First-principles data

compound, space group, functional, volume per atom [Å3/atom], expt.
Ba3FeMo2O9, P4/mmm, DFT-r2SCAN, 13.2, -
tungstia, "R3̄c, rhombohedral", DFT-r2SCAN, 13.1, WO3 (P21/c): volume 13.24 Å³/atom (diffraction)
Y11Fe12C18, Pmm2, DFT-r2SCAN, 12.8, -
ScNbSn, I4/mmm, DFT-r2SCAN, 21.6, -
Bi1 Li5 Sn2, "P4/nmm, tetragonal", DFT-r2SCAN, 19.9, -
Al2 Ge1 N4 Zn1, "I4̄, tetragonal", DFT-r2SCAN, 10.8, -
Ge2 I2 Te1, "R3̄m, rhombohedral", r²SCAN+rVV10, 31.7, -
F3 Ga1 Mg1, "Pm3̄m, cubic", DFT-r2SCAN, 12.6, -
Ba1 Cs1 O4 V1, "Pnma, orthorhombic", DFT-r2SCAN, 18.4, -
S1 Sc2 Se1, "P6₃/mmc, hexagonal", DFT-PBEsol, 18.2, -
Ir1 O2 Pt1, "R3̄m, rhombohedral", DFT-r2SCAN, 12.4, -
Cu1 Hf5 Sc1 Te2, "Amm2, orthorhombic", r²SCAN+rVV10, 20.6, -
hafnium indium carbide MAX phase, -, DFT-r2SCAN, 17.6, -
Ge1 Mg2 Ni3, "P6₃/mmc, hexagonal", r²SCAN+rVV10, 13.2, -
Cd1 Te2 Zn1, "I4̄2d, tetragonal", HSE06+D3, 30.3, -
Au1 Pd6 Sb1, "Fm3̄m, cubic", DFT-r2SCAN, 15.8, -